Computed values

We ran MS-PBEl on tetragonal AgCd2Li2 [P4/m, no. 83] ((1+1) SL) and found that its average volume per atom is 17.7 Å^3/atom.

We ran PBEsol on orthorhombic Ga2RuNiSc2 [Pmma, no. 51] ((2+2) SL) and found that its average volume per atom is 15.5 Å^3/atom.

When orthorhombic PtYSi2 [Cmcm, no. 63] is calculated with PET-OMAD-S (machine-learned potential), the average volume per atom is 17.7 Å^3/atom.

When antiperovskite SnSr3O [Pm-3m, no. 221] is calculated with BEEF-vdW, the average volume per atom is 28.1 Å^3/atom.

In experiments on TiS2 (C2/m), the volume is 39.12 Å³/atom (diffraction). When cubic TiS2 [Fd-3m, no. 227] is calculated with PET-OMat-S (machine-learned potential), the average volume per atom is 19.8 Å^3/atom.

We ran r2SCAN on zeta-Nb4C3 and found that its average volume per atom is 12.5 Å^3/atom.

When orthorhombic ZrHfPb2O6 [Amm2, no. 38] ((1+1) SL) is calculated with MACE-MPA-0+D3(BJ) (machine-learned potential), the average volume per atom is 14.7 Å^3/atom.

When CoPb2 [I4/mcm] is calculated with SevenNet-0 (machine-learned potential), the average volume per atom is 21.5 Å^3/atom.

When CdHgSeS [R-3m] (4 + 4 superlattice) is calculated with PET-OMAD-S (machine-learned potential), the average volume per atom is 21.3 Å^3/atom.

We ran HSE06 on PbS2 [Pnnm] and found that its average volume per atom is 28.2 Å^3/atom.

When rhombohedral In2Ag3Cu3 [R-3m, no. 166] ((1+1) SL) is calculated with r2SCAN, the average volume per atom is 16.2 Å^3/atom.

When orthorhombic AgNb [Cmme, no. 67] is calculated with MACE-MPA-0 (machine-learned potential), the average volume per atom is 18.0 Å^3/atom.

When orthorhombic PtNbTa [Fmmm, no. 69] is calculated with HSE06, the average volume per atom is 17.5 Å^3/atom.

We ran EAM (force field) on tetragonal TiTa [P4/nmm, no. 129] ((2+2) SL) and found that its average volume per atom is 17.9 Å^3/atom.

Experiment gives GaCoFe2 (Fm-3m) a volume of 11.99 Å³/atom (diffraction). When inverse Heusler GaCoFe2 is calculated with LAK, the average volume per atom is 12.6 Å^3/atom.

When tetragonal SnZrO4 [P-42_1m, no. 113] ((2+2) SL) is calculated with PBEsol, the average volume per atom is 12.5 Å^3/atom.

When tetragonal AgAu4Nb [P4/mmm, no. 123] is calculated with r2SCAN, the average volume per atom is 17.5 Å^3/atom.

When orthorhombic Al5Ru6Ge [Cmmm, no. 65] is calculated with PBEsol, the average volume per atom is 13.2 Å^3/atom.

When tetragonal AlPt2 [I4/mmm, no. 139] is calculated with EAM (force field) (remark: doubtful: it relaxed to a cell whose proportions differ from the given one's by over 8%), the average volume per atom is 15.2 Å^3/atom.

When monoclinic ordered YSi0.5Ge0.5 [C2/m, no. 12] ((2+2) SL) is calculated with PBEsol, the average volume per atom is 21.5 Å^3/atom.

We ran SevenNet-l3i5 (machine-learned potential) on rhombohedral Ir3Co3Ti2 [R-3m, no. 166] ((2+2) SL) and found that its average volume per atom is 13.4 Å^3/atom.

When MgYCuAsP [P3m1] (2 + 2 superlattice) is calculated with r2SCAN, the average volume per atom is 19.7 Å^3/atom.

When Al2Si2SbP [Pc] (2 + 2 superlattice) is calculated with r2SCAN, the average volume per atom is 23.1 Å^3/atom.

We ran PBEsol on monoclinic SnCu2MgSe2S2 [P2, no. 3] ((1+1) SL) and found that its average volume per atom is 21.8 Å^3/atom.